GeS, sheet, +2% biaxial strain in its plane by rVV10 (remark: without LO-TO splitting) → maximum zone-center phonon frequency (no LO-TO splitting) 326 cm⁻¹
rhombohedral In2CO (space group R3m) by GGA-PBE (remark: without LO-TO splitting) → maximum zone-center phonon frequency (no LO-TO splitting) 526 cm⁻¹
orthorhombic AlCu (space group Pmmn), +1.2% biaxial strain in the (010) plane by GGA-PBE (remark: without LO-TO splitting) → maximum zone-center phonon frequency (no LO-TO splitting) 324 cm⁻¹
rhombohedral Ti2HfTa2Si5 (space group R3m) by PET-OMAD-S (machine-learned potential) (remark: without LO-TO splitting) → maximum zone-center phonon frequency (no LO-TO splitting) 400 cm⁻¹
rhombohedral Sb (space group R-3m), +2% biaxial strain in the (0001) plane, other dimensions held by SevenNet-0 (machine-learned potential) (remark: without LO-TO splitting) → maximum zone-center phonon frequency (no LO-TO splitting) 131 cm⁻¹ [experiment: Sb (R-3m): highest zone-centre phonon = 150 cm⁻¹ (at room temperature, by Raman spectroscopy, on crystalline antimony of 99.999% purity)]
tetragonal MoCSi (space group I4mm), +1.6% biaxial strain in the (001) plane by GGA-PBEsol (remark: without LO-TO splitting) → maximum zone-center phonon frequency (no LO-TO splitting) 441 cm⁻¹
tetragonal BaO2 by MACE-MPA-0+D3(BJ) (machine-learned potential) (remark: without LO-TO splitting) → maximum zone-center phonon frequency (no LO-TO splitting) 929 cm⁻¹ [experiment: highest zone-centre phonon = 843 cm⁻¹ (powder, Raman)]
rhombohedral AgNO3 (space group R3m) by GGA-PBE (remark: without LO-TO splitting) → maximum zone-center phonon frequency (no LO-TO splitting) 1294 cm⁻¹